hexagonal ZnSe / B1WC / calculated largest energy gap near the Fermi level: 2.398 eV / calculated energy gap between occupied and unoccupied states: 2.398 eV; vs expt.: band gap 2.8 eV (wurtzite, 300 K, direct)
epsilon-InSe (space group P-6m2), Ti substituting for In (site 2 of 2), 1 in 16 / rVV10 (remark: doubtful: the moment doesn't fit the electron count, so bands are partly filled on this k-mesh) / calculated largest energy gap near the Fermi level: 0.225 eV / calculated energy gap between occupied and unoccupied states: 0.000 eV; vs expt.: undoped InSe (P-6m2): band gap 1.31 eV (4 K, near-band-edge photoluminescence peak)
BSe, v_{B}^{0} defect in a sheet, 36-atom simulation cell / WC / calculated largest energy gap near the Fermi level: 1.861 eV / calculated energy gap between occupied and unoccupied states: 0.000 eV
Ga2In2P3As (space group Amm2), O_{i}^{0} defect, 32-atom simulation cell / hybrid DFT (HSE06) / calculated largest energy gap near the Fermi level: 1.544 eV / calculated energy gap between occupied and unoccupied states: 1.544 eV
CdHg2Te3 (space group Pm), Bi substituting for Cd (site 1 of 2), 1 in 4 / hybrid DFT (HSE06) / calculated largest energy gap near the Fermi level: 0.340 eV / calculated energy gap between occupied and unoccupied states: 0.000 eV
AsOF (space group P21/c), P substituting for O, 12.5% P / HSE06+D3(BJ) (remark: doubtful) / calculated largest energy gap near the Fermi level: 2.179 eV
KO2Cl (space group Cmcm), P substituting for O, 6.25% P / r²SCANh (remark: doubtful) / calculated largest energy gap near the Fermi level: 2.031 eV
CdFr2Se2 (space group Ibam), Hg_{Cd} defect, 1/6 substitution / hybrid DFT (HSE06) / calculated largest energy gap near the Fermi level: 2.307 eV / calculated energy gap between occupied and unoccupied states: 2.307 eV
21R-SiC (space group R3m), Sn substituting for Si (site 1 of 7), 14.3% Sn / GW (G₀W₀@r²SCAN) / calculated largest energy gap near the Fermi level: 1.326 eV / calculated energy gap between occupied and unoccupied states: 1.326 eV; vs expt.: undoped SiC (21R, R3m): band gap 2.86 eV (4.2 K, indirect, exciton gap (exciton binding energy not added))
MnCu2SiSe4 (space group Pmn21), Co_{Cu} defect, 1/8 substitution / r²SCANh / calculated largest energy gap near the Fermi level: 1.526 eV / calculated energy gap between occupied and unoccupied states: 1.526 eV / net spin magnetisation per cell: 22 Bohr magnetons / maximum site-projected spin moment: 4.507 Bohr magnetons
pyrite-type SnO2 (space group Pa-3), Zn_{Sn} defect, 1/16 substitution / DFT (LDA) / calculated largest energy gap near the Fermi level: 0.649 eV / calculated energy gap between occupied and unoccupied states: 0.000 eV; vs expt.: undoped SnO2 (rutile, P42/mnm): band gap 3.5 eV
HfSn3S6Se2 (space group C2/m) / DSH / calculated largest energy gap near the Fermi level: 1.470 eV / calculated energy gap between occupied and unoccupied states: 1.470 eV
In2TeS, Se_{S} defect in a sheet, 1/9 substitution / hybrid DFT (HSE06) / calculated largest energy gap near the Fermi level: 1.706 eV / calculated energy gap between occupied and unoccupied states: 1.706 eV
ZrHf4SSe9 (space group P3m1), Zr_{Hf}^{0} defect (site 2 of 4), 45-atom simulation cell / HSE06+D3(BJ) / calculated largest energy gap near the Fermi level: 1.096 eV / calculated energy gap between occupied and unoccupied states: 1.096 eV
AlGa2InAs4 (space group I-42m), Pb_{Ga} defect, 1/10 substitution / mBJ / calculated largest energy gap near the Fermi level: 0.948 eV / calculated energy gap between occupied and unoccupied states: 0.000 eV
CuSiO3 (space group Pmma), Al_{Si} defect, 25% Al substitution / hybrid DFT (HSE06) (remark: not the ground state; doubtful) / calculated largest energy gap near the Fermi level: 2.403 eV; vs expt.: undoped CuSiO3 (dehydrated dioptase, R-3): band gap 3.52 eV (powder, 300 K, UV-VIS reflectance)
CoTeMoO6, neutral O vacancy (1-fold site) in a sheet, 36-atom cell / DFT (r2SCAN) (remark: not the ground state) / calculated largest energy gap near the Fermi level: 1.071 eV / calculated energy gap between occupied and unoccupied states: 1.071 eV
Sc3InAl2N6 (space group P-3m1), neutral Al-on-Sc antisite (site 2 of 2), 48-atom cell / hybrid DFT (HSE06) / calculated largest energy gap near the Fermi level: 2.475 eV / calculated energy gap between occupied and unoccupied states: 2.475 eV
CuLa3O6 (space group Cmc21), v_{O}^{0} defect (site 2 of 4), 40-atom simulation cell / hybrid DFT (HSE06) (remark: doubtful) / calculated largest energy gap near the Fermi level: 2.025 eV
Al2InAs3 (space group P3m1), P_{As} defect (site 2 of 6), 1/24 substitution / PBEsol0 / calculated largest energy gap near the Fermi level: 2.252 eV / calculated energy gap between occupied and unoccupied states: 2.252 eV
Bi3Mg4Rb (space group P4/mmm), Na_{Rb} defect, 1/4 substitution / DFT (r2SCAN) / calculated largest energy gap near the Fermi level: 0.727 eV / calculated energy gap between occupied and unoccupied states: 0.727 eV
beta-HgS (space group F-43m), Co_{Hg} defect, 1/16 substitution / LC-ωPBE / calculated largest energy gap near the Fermi level: 5.134 eV / calculated energy gap between occupied and unoccupied states: 5.134 eV / net spin magnetisation per cell: 3 Bohr magnetons / maximum site-projected spin moment: 2.557 Bohr magnetons; vs expt.: HgS (F-43m): optical gap 0.54 eV (film, absorption edge from transmission and reflection)
NiNaSO4F (space group C2/c), v_{F}^{0} defect, 32-atom simulation cell / r²SCAN+rVV10 (remark: not the ground state) / calculated largest energy gap near the Fermi level: 1.352 eV / calculated energy gap between occupied and unoccupied states: 1.352 eV
Mo4WSe10 (space group Cm) / HSE06+D3(BJ) / calculated largest energy gap near the Fermi level: 1.413 eV / calculated energy gap between occupied and unoccupied states: 1.413 eV; vs expt.: Mo0.8W0.2Se2 (alloy, P63/mmc): smallest direct gap 1.55 eV (single crystal, 300 K, A exciton transition energy, exciton binding not added, piezoreflectance)
cubic perovskite SrSiO3, Bi_{Sr} defect, 1/8 substitution / AM05 / calculated largest energy gap near the Fermi level: 2.804 eV / calculated energy gap between occupied and unoccupied states: 0.000 eV
GaSc6N7 (space group C2/m) / rev-vdW-DF2 / calculated largest energy gap near the Fermi level: 0.242 eV / calculated energy gap between occupied and unoccupied states: 0.242 eV
Al6C3N2 (space group R-3m) / hybrid DFT (HSE06) / calculated largest energy gap near the Fermi level: 0.480 eV / calculated energy gap between occupied and unoccupied states: 0.480 eV
wurtzite-stannite CdCu2SiSe4, Zn_{Si} defect, 1/4 substitution / DFT (PBEsol) / calculated largest energy gap near the Fermi level: 0.426 eV / calculated energy gap between occupied and unoccupied states: 0.000 eV
monoclinic ZnAs2, Co_{Zn} defect (site 1 of 2), 1/8 substitution / TASK / calculated largest energy gap near the Fermi level: 0.389 eV / calculated energy gap between occupied and unoccupied states: 0.389 eV; vs expt.: undoped ZnAs2 (P21/c): band gap 0.9 eV (298 K)
AlNaPH (space group P63mc), v_{P}^{0} defect, 72-atom simulation cell / DFT (PBEsol) (remark: doubtful) / calculated largest energy gap near the Fermi level: 1.263 eV
Ga3In5TeSe7 (space group P3m1), Al_{In} defect (site 5 of 5), 1/15 substitution / HSE06+D3(BJ) / calculated largest energy gap near the Fermi level: 0.640 eV / calculated energy gap between occupied and unoccupied states: 0.640 eV
rhombohedral Al4C3 (space group R-3m), Na_{Al} defect (1-fold site), 2.78% Na substitution / r²SCANh / calculated largest energy gap near the Fermi level: 1.473 eV / calculated energy gap between occupied and unoccupied states: 0.000 eV / maximum site-projected spin moment: 0.390 Bohr magnetons; vs expt.: undoped Al4C3 (R-3m): band gap 2.0 eV (approximate value)